## orthorhombic Mg3Zn2Cu in Cmmm, No. 65, lattice fixed to that of Mg3Au2Cu
WC results
density of states within about 0.2 eV of the Fermi energy: 0.297 states/eV per atom

## hexagonal CaTe in P6_3/mmc, No. 194
RS-DDH results
calculated band-gap energy: 2.69 eV
observed: CaTe (Fm-3m): optical gap 4.1 eV

## tetragonal LaBiO2S in I4mm, No. 107
SCAN+rVV10 results
electron band mass: 0.34 mₑ

## C15 TiCo2, (110) in-plane biaxial strain of +3%
rSCAN results
calculated band-gap energy: 0.00 eV